DFT results

Q: What does DFT (r2SCAN) give for Ag37Bi2 in P-3, trigonal?
A: The D_calc is 10.47 g cm⁻³, the E_coh per atom is 2.81 eV/atom and the electronic DOS g(EF) is 0.26 per eV per atom.

Q: What does r2SCAN+rVV10 give for the (10-12) Sc3Zr2Bi3 surface in P6_3/mcm, hexagonal?
A: The surface formation energy is 1.29 J m-2.

Task: estimate the DFT (r2SCAN) result for Th2CTe in R-3m.
Answer: calculated energy gap 0.00 eV

Q: What does DFT (r2SCAN) give for the (111) TlCaN surface in P4/nmm, tetragonal?
A: The work function φ is 3.89 eV.

Q: What does DFT (r2SCAN) give for K2Ba3Hf2O5ClF5 in P4/nmm?
A: The D_calc is 5.59 g cm⁻³, the E_hull (compound itself excluded from the hull) is 32 meV/atom and the E_coh per atom is 5.83 eV/atom.

In the lab, CuSiO3 (R-3) shows a volume of 15.50 Å³/atom (diffraction).
Task: estimate the r2SCAN+U result for CuSiO3 in P2/m, monoclinic.
Answer: atomic volume 12.6 Å^3/atom

Q: What does DFT (r2SCAN) give for the (001) Ni3PdSi4 surface in P2_1/m, monoclinic (spin polarization neglected)?
A: The work function φ is 4.69 eV.

Task: estimate the DFT (r2SCAN) result for BaCu2GeSe4 in P3_121, trigonal.
Answer: atomic volume 25.0 Å^3/atom

Task: estimate the r2SCAN+rVV10 result for Hf7Nb2C8As2 in P-3m1.
Answer: magnetization M 0.00 μ_B/atom

Task: estimate the DFT (r2SCAN) result for the (10-11) Th2(CN2)N2 surface in P-3m1, trigonal (remark: on (10−11), C next to Th, H to N and Th).
Answer: activation barrier Ea for dissociative adsorption of CH4(g) calculated with the r2SCAN functional 0.94 eV, Ea(CH4* dissociation, r2SCAN) 1.11 eV and CH4 dissociation TS energy (r2SCAN) 0.94 eV

Q: What does r2SCAN+U give for brannerite-type MnV2O6 in C2/m?
A: The shear elastic modulus is 46 GPa and the Young's modulus (Y) is 115 GPa.

Q: What does RPBE give for the (001) Cs2Pd3S4 surface in Fmmm, orthorhombic (slab: large) (remark: relaxed again to a c axis 13% longer than its try's)?
A: The RPBE Ead(OH) is 1.87 eV, the RPBE Ead(OOH) is 4.40 eV and the ΔE_OH* − ΔE_OOH* calculated with RPBE is -2.53 eV.